Simulation summary

orthorhombic ordered CdSe0.75S0.25 in Amm2, #38
functional: Stillinger-Weber (force field)
volume: 29.3 Å³ per atom

tetragonal CrTi4N5 in I4/mmm, #139
functional: r²SCAN
remark: not the ground state
volume: 9.4 Å³ per atom

tetragonal CuPd2CoO in P4/mmm, #123
functional: SevenNet-0 (machine-learned potential)
volume: 12.2 Å³ per atom

SnSe2 in C2/m
functional: r2SCAN+D3(BJ)
volume: 26.3 Å³ per atom
measured: SnSe2 (P-3m1): volume 25.74 Å³/atom (diffraction)

ScPd3Au3 in R-3
functional: r²SCAN
volume: 16.6 Å³ per atom

monoclinic Mo3W2S6Se4 in Cm, #8
functional: r2SCAN+D3(BJ)
volume: 19.0 Å³ per atom

orthorhombic ordered In0.5Ga0.5Sb in Pmc2_1, #26
functional: SevenNet-l3i5+D3(BJ) (machine-learned potential)
volume: 31.5 Å³ per atom

tetragonal Pt4RhV5 in P4/mmm, #123
functional: PET-OMAD-S (machine-learned potential)
volume: 13.6 Å³ per atom

cubic ordered NpAs0.75P0.25 in Im-3m, #229
functional: PBEsol
volume: 19.9 Å³ per atom

tetragonal K2SBr5Cl in I4mm, #107
functional: PBEsol
volume: 28.7 Å³ per atom

triclinic Ag3MgCa4Sr4 in P1, #1
functional: r²SCAN
volume: 36.8 Å³ per atom

FrNa2Li2CuP2 in C2/m
functional: r²SCAN
volume: 25.2 Å³ per atom

tetragonal ZrBa2S2Te2 in I4/mmm, #139
functional: N12
volume: 30.5 Å³ per atom

K2AgAuTe2 in P-6m2
functional: r²SCAN
volume: 31.6 Å³ per atom

monoclinic ordered La2Te2.75S0.25 in C2, #5
functional: r²SCAN
volume: 40.9 Å³ per atom

tetragonal CoFe4Sb4 in I4/m, #87
functional: SevenNet-l3i5 (machine-learned potential)
volume: 17.9 Å³ per atom